Calculated properties

r2SCAN gives BaMoS4 [I41/a] a cell volume per atom of 28.6 Å3/atom. r2SCAN predicts that Y$_3$Ni$_6$N [Pm] has a cell volume per atom of 14.7 Å3/atom. r2SCANh predicts that Ti2RuO6 [Pmn21] has a cell volume per atom of 10.4 Å3/atom. r2SCAN+rVV10 gives FeGa$_2$S$_5$ [Pmn2$_1$] a cell volume per atom of 18.7 Å3/atom. PBEsol gives Zr8CoPd6Au2Pb8 [P-42m] a cell volume per atom of 21.4 Å3/atom. r2SCAN+rVV10 gives Nb$_2$SiO$_7$ [C2/c] a cell volume per atom of 12.0 Å3/atom. r2SCAN gives Ni$_3$Pd$_5$Ag [Cmmm] a cell volume per atom of 13.8 Å3/atom. r2SCAN+rVV10 predicts that Mg$_2$WSe$_4$ [P2] has a cell volume per atom of 24.3 Å3/atom. r2SCAN predicts that YIn$_3$N$_4$ [R$\bar{3}$m] has a cell volume per atom of 13.2 Å3/atom. r2SCAN gives Ga$_2$TaO$_5$ [P2$_1$/c] (nonmagnetic calculation) a cell volume per atom of 11.7 Å3/atom. r2SCAN predicts that Cd$_2$Ta$_2$O$_7$ [Fd$\bar{3}$m] has a cell volume per atom of 12.8 Å3/atom. When it is measured, the volume is 12.71 Å³/atom (diffraction). r2SCAN gives Pa$_2$CrSi$_2$ [C2/m] (nonmagnetic calculation) a cell volume per atom of 18.5 Å3/atom. r2SCAN+U+rVV10 predicts that layered LiCrO$_2$ [R$\bar{3}$m] has a cell volume per atom of 8.6 Å3/atom. In the lab, LiCrO2 (R-3m) shows a volume of 8.76 Å³/atom (diffraction). r2SCAN gives SrMg$_4$O$_5$ [P2$_1$/m] a cell volume per atom of 11.6 Å3/atom. r2SCAN predicts that Ti2WN2 [P4/nmm] has a cell volume per atom of 10.9 Å3/atom. r2SCAN predicts that Ba$_4$Hf$_3$Ta$_8$O$_{23}$ [P$\bar{3}$m1] has a cell volume per atom of 13.2 Å3/atom. r2SCAN+rVV10 predicts that Ge$_2$MoO$_7$ [P2$_1$] has a cell volume per atom of 10.2 Å3/atom. r2SCAN gives SrNbVO6 [C2/c] a cell volume per atom of 14.2 Å3/atom. r2SCAN predicts that orthorhombic CoSe$_2$ has a cell volume per atom of 17.4 Å3/atom. As measured, CoSe2 (Pa-3) has a volume of 16.76 Å³/atom (diffraction). r2SCAN gives PtGaSi$_2$ [Cmce] a cell volume per atom of 15.8 Å3/atom. r2SCAN+rVV10 predicts that B4 ZnO has a cell volume per atom of 11.7 Å3/atom. In the lab, it shows a volume of 11.90 Å³/atom (298 K, diffraction). r2SCAN predicts that SiF4 [Pbcn] has a cell volume per atom of 14.2 Å3/atom. In experiments on SiF4 (I-43m), the volume is 15.83 Å³/atom (diffraction). r2SCAN+rVV10 predicts that YAu$_3$P$_2$ [Ibam] has a cell volume per atom of 22.2 Å3/atom. r2SCAN predicts that Co$_8$Al [I4/mmm] has a cell volume per atom of 11.1 Å3/atom.